Computed values

crystal  symmetry  system  theory  remark  result  measured
PbSiGe6  Amm2  +1.6% uniaxial strain along [010], other dimensions held  GGA-PBE  doubtful: the k-mesh, or the interpolation on it, may be too coarse  electronic density of states near the Fermi level (within about 0.2 eV) 0.098 states/eV per atom  -
Ge2HfZrO6  P4/mmm  -  MACE-MPA-0 (machine-learned potential)  without LO-TO splitting  top zone-centre optical mode 795 cm-1  -
GaAl6P7  R3m  -  MACE-MPA-0+D3(BJ) (machine-learned potential)  without LO-TO splitting  top zone-centre optical mode 462 cm-1  -
In2SeS  R3m  -  PBE+D3(BJ)  -  formation energy per atom -0.53 eV atom⁻¹  -
GaB3N2P2  Pmm2  -  HSE03  -  calculated minimum direct band gap 1.952 eV  -
Cd2Ti2P3Cl3  C2/m  -  PET-OMat-S+D3(BJ) (machine-learned potential)  -  wavenumber of the lowest-lying optical phonon at the Brillouin zone centre (negative if imaginary) -89.65 cm-1  -
Sb2Te3  R-3m  -0.75% uniaxial strain along [11-20]  PET-OMAD-S+D3(BJ) (machine-learned potential)  -  volume 29.6 A^3/atom  unstrained Sb2Te3 (R-3m): volume = 31.24 Å³/atom (diffraction)
NaLiS2  P3m1  -  GGA-PBEsol  -  average electron effective mass 0.50 m_e  -
PtAu  R-3m  -  PET-MAD-S 1.6 (machine-learned potential)  -  B0 183 GPa  -
Nb2VN3  Cm  +2% uniaxial strain along [001]  GGA-PBE  -  electronic density of states near the Fermi level (within about 0.2 eV) 0.154 states/eV per atom; strain energy 5.815 meV per atom; σ_uniaxial (tensile > 0) 9.127 GPa  -
MnPtP  F-43m  -  GGA-PBEsol  -  magnetic moment per atom 1.33 μB/atom  -
wurtzite InN  -  -  GFN1-xTB (tight binding)  -  elastic stiffness c44 22.82 GPa; polycrystalline Poisson's ratio ν (Hill average) 0.335; empirical Vickers hardness estimate 4.306 GPa; vL (polycrystal) 4.325 km/s; transverse sound velocity vt of the polycrystalline aggregate 2.155 km/s; elastic Debye temperature θD 277.7 K  Knoop hardness = 1140 kgf/mm² (wurtzite), Debye temperature = 660 K (298 K); InN (P63mc): C44 = 55 GPa (film, grazing-incidence inelastic x-ray scattering)
TlBiS2  R-3m  +1.5% biaxial strain in the (0001) plane  r2SCAN meta-GGA  -  calculated band gap Eg 0.57 eV  unstrained TlBiS2 (R-3m): band gap = 0.4 eV
Pb2NbTiO6  I4mm  -  DFT-LDA  doubtful  electronic density of states near the Fermi level (within about 0.2 eV) 0.245 states/eV per atom  -
ZrNbN2  P-6m2  -  DFT-LDA  -  electronic density of states near the Fermi level (within about 0.2 eV) 0.370 states/eV per atom; mean Fermi velocity ⟨vF⟩ 4.407 10⁵ m/s  -
MnCo4Ni3  P-4m2  +1.5% biaxial strain in the (100) plane  MEAM (force field)  -  strain energy 3.724 meV per atom; mean in-plane stress σ∥ (positive = tensile) 3.488 GPa  -
RbNaH2O2  Pm  -  GGA-PBEsol  -  lattice parameter along the a axis 4.214 Å; unit-cell parameter b 4.014 Å; lattice constant c 5.914 Å; ρ_calc 2.513 g/cm3; mean NN distance 1.484 Å; conventional unit cell angle β 109.8 deg  -
Cr3Ru3P2  Pm  +2% biaxial strain in the (010) plane  GGA-PBEsol  -  electronic density of states near the Fermi level (within about 0.2 eV) 0.923 states/eV per atom; mean in-plane stress σ∥ (positive = tensile) 8.114 GPa  -
InAlSb2  Cm  +2% uniaxial strain along [001], other dimensions held  MACE-MPA-0 (machine-learned potential)  -  strain energy 2.824 meV per atom; σ_uniaxial (tensile > 0) 1.366 GPa  -
CsCl-type MnZn  -  -3.6% biaxial strain in the (001) plane  GGA-PBE  -  calculated band gap Eg 0.00 eV  -
SiCO4  Cmmm  -  HSE06@PBE  -  calculated band gap Eg 4.03 eV  -
L21 MnFe2Al  -  -  CHGNet 0.3.0 (machine-learned potential)  not the ground state  volume 11.3 A^3/atom  -
Ti2HfCN2  P3m1  -1.2% biaxial strain in the (0001) plane  GGA-PBEsol  -  electronic density of states near the Fermi level (within about 0.2 eV) 0.346 states/eV per atom; strain energy 5.330 meV per atom; mean in-plane stress σ∥ (positive = tensile) -6.907 GPa  -
LiNbSO  Pmm2  -  r2SCAN meta-GGA  -  calculated band gap Eg 0.00 eV  -